DFT results

According to PBEsol, Nb2VN3 [#12] (biaxially strained by +3% in the (001) plane) has a mean atomic volume of 10.2 Å³ per atom.

According to PBE, Ag10Cu2Sn3Sb [#6] ([010] axis strained uniaxially by -0.8%) has a mean atomic volume of 18.7 Å³ per atom.

According to PBE, Li3AgCl3Br [#107] ([110] axis strained uniaxially by -2%) has a mean atomic volume of 20.3 Å³ per atom.

According to PBEsol, Ag6Al5InO12 [#162] has a mean atomic volume of 11.5 Å³ per atom.

According to PET-OMAD-S (machine-learned potential), γ-TiCu [P4/nmm] has a mean atomic volume of 13.8 Å³ per atom. When TiCu (P4/nmm) is measured, the volume is 14.22 Å³/atom (diffraction).

According to r2SCAN, fcc Co has a mean atomic volume of 10.8 Å³ per atom. In experiments on Co (Fm-3m), the volume is 11.17 Å³/atom (diffraction).

According to LDA, Hg6ZnS7 [#119] has a mean atomic volume of 23.9 Å³ per atom.

According to LDA, alpha-SnO [P4/nmm] has a mean atomic volume of 16.7 Å³ per atom. In experiments on SnO (P4/nmm), the volume is 17.46 Å³/atom (diffraction).

According to r²SCAN+SOC, TiW2N3 [I4/mmm] has a mean atomic volume of 10.2 Å³ per atom.

According to SevenNet-l3i5 (machine-learned potential), TiMoCo4 [#187] has a mean atomic volume of 12.2 Å³ per atom.

According to PBE+D3(BJ), CuPt-ordered In2PAs [R3m] has a mean atomic volume of 27.5 Å³ per atom.

According to PBEsol, ordered Mg0.5Zn0.5Bi2O6 [#6] has a mean atomic volume of 13.3 Å³ per atom.

At the PET-OMAD-S (machine-learned potential) level, TiNbRu2 [#51] (biaxially strained by -2% in the (001) plane) shows a mean atomic volume of 14.6 Å³ per atom.

According to PW91, ZrRuSi2 [#26] has a mean atomic volume of 16.1 Å³ per atom.

At the PBE level, MnFe2 [#69] (biaxially strained by +1.6% in the (010) plane) shows a mean atomic volume of 11.4 Å³ per atom.

At the PET-OMat-S+D3(BJ) (machine-learned potential) level, γ-In2S3 shows a mean atomic volume of 22.3 Å³ per atom. Measurements on In2S3 (R-3c) find a volume of 21.83 Å³/atom (diffraction).